formula & symmetry & system & method & remark & result & observed \\
\hline
orthorhombic Rh$_{2}$Si & Pnma & - & rev-vdW-DF2 & - & lattice parameter along the a axis 5.435 angstrom; unit cell dimension b 3.947 angstrom; c 7.416 angstrom & a = 5.41, b = 3.93, c = 7.38 Å (X-ray diffraction, on the paper's own axes) \\
rocksalt barium selenide & Fm$\bar{3}$m & on the r2SCAN+rVV10 structure & RPA & - & bulk modulus B 41 GPa & bulk modulus = 36 GPa (NaCl type, mean cation polyhedral modulus, equals crystal's by symmetry) \\
CsLu7S11 & Cmce & - & MS2 & - & atomic volume 25.0 Å^3/atom & volume = 25.13 Å³/atom (293 K, diffraction) \\
monoclinic perovskite bismuth manganite & C2/c & - & vdW-DF2 & - & lattice parameter along the a axis 9.846 angstrom; unit cell dimension b 5.748 angstrom; c 10.100 angstrom; angle between the a and c axes 110.54 ° & a = 9.552, b = 5.627, c = 9.878 Å (single crystal, 300 K, single-crystal X-ray diffraction, on the paper's own axes) \\
santarosaite (copper metaborate) & - & - & revPBE & of the electrons alone, at long wavelengths & refractive index n 2.23; birefringence magnitude 0.178 & refractive index = 1.75 (at 589 nm), size of the birefringence = 0.0031 (at 800 nm, 293 K, static birefringence at the 1.55 eV probe energy) \\
magnesite (magnesium carbonate) & - & - & RPBE & of the electrons alone, at long wavelengths & refractive index n 1.65; birefringence magnitude 0.194 & refractive index = 1.65 (magnesite, at 589 nm, mean of the principal indices), size of the birefringence = 0.191 (magnesite, at 589 nm, uniaxial negative) \\
tetragonal TbB$_{4}$ (terbium tetraboride) & P4/mbm & - & rev-vdW-DF2 & - & modulus of elasticity in shear (isotropic) 148 GPa; isotropic Young's modulus 351 GPa; isotropic Poisson's ratio 0.183; elastic stiffness c11 451 GPa; elastic stiffness c12 81.4 GPa; elastic stiffness c13 39.2 GPa & - \\
double perovskite tricalcium tungstate & - & - & r2SCANh & - & atomic volume 12.8 Å^3/atom & volume = 12.91 Å³/atom (diffraction) \\
tetragonal Ca$_{12}$Al$_{14}$O$_{33}$ (C12A7) & I$\bar{4}$ & - & HSE06 & - & lattice parameter along the a axis 12.007 angstrom; c 11.906 angstrom & - \\
gamma-Si3N4 & Fd-3m & - & rVV10 & - & computed band gap E$_{g}$ 3.30 eV & band gap = 5.05 eV (γ, spinel, direct) \\
monoclinic Zn$_{2}$P$_{2}$S$_{6}$ (zinc phosphorus trisulfide) & C2/m & - & r2SCAN & - & computed minimum direct band gap 2.92 eV & - \\
hexagonal chromium monohydride & P6$_{3}$/mmc & - & vdW-DF3-opt2 & - & bulk modulus B 258 GPa & bulk modulus = 248 GPa (298 K, DAC XRD compression) \\